Computed values

- KNa5O3 in Imm2: DFT-HSE06 calculated band gap 3.27 eV
- PrRh2B2C in I4/mmm: r²SCAN+rVV10 (remark: 4f levels left out) calculated band gap 0.00 eV; vs measured: band gap = 0 eV (metallic, no gap)
- Zn2CaF6 in P6_3/mcm, no. 193: DFT-r2SCAN calculated band gap 5.45 eV
- Bi2Ge7Te10 in Cm, no. 8: DFT-HSE06 calculated band gap 0.85 eV
- AuAgRb2Br6 in I4/mmm, no. 139: r²SCAN+rVV10 calculated band gap 0.31 eV
- NaHF5B in P-1, no. 2: DFT-HSE06 calculated band gap 10.32 eV
- Al2Mg3P4 in I222, no. 23: DFT-HSE06 calculated band gap 2.36 eV
- ZnTe in F-43m: DFT-HSE06 calculated band gap 2.24 eV; vs measured: band gap = 2.26 eV (bulk)
- CoAsF8 in P-1, no. 2: r²SCAN+U calculated band gap 2.73 eV
- Nd3O6B in Cmc2_1, no. 36: DFT-PBE (remark: 4f levels left out) calculated band gap 2.21 eV
- CdS2O6 in R-3, no. 148: r²SCANh calculated band gap 5.28 eV
- MnAgO3 in R-3, no. 148: r²SCAN+U calculated band gap 0.00 eV
- Ag2SnBr6 in R-3: DFT-HSE06 calculated band gap 1.99 eV
- FeZr2P2 in C2/m, no. 12: DFT-r2SCAN calculated band gap 0.00 eV
- Zr3Ni4Ge4 in Immm: DFT-r2SCAN calculated band gap 0.00 eV
- CrNaCs2P2 in Ibam, no. 72: r²SCAN+rVV10 calculated band gap 0.00 eV
- EuBr2 in P42/mnm: DFT-r2SCAN calculated band gap 1.39 eV
- CuB2AsS2 in I-4m2, no. 119: DFT-r2SCAN calculated band gap 0.36 eV
- FeSc6Sb2 in P-62m, no. 189: DFT-r2SCAN calculated band gap 0.00 eV
- Li2NaBN2 in I4/mmm, no. 139: DFT-HSE06 calculated band gap 3.42 eV
- AlTlF4 in I4/mcm, no. 140: DFT-r2SCAN calculated band gap 4.71 eV
- RuFe2Cl6 in C2/m, no. 12: r²SCAN+rVV10 calculated band gap 0.70 eV
- FeCrF6 in R-3: DFT-HSE06 calculated band gap 3.90 eV
- Cs2TeO3 in P-3, no. 147: DFT-PBE calculated band gap 3.59 eV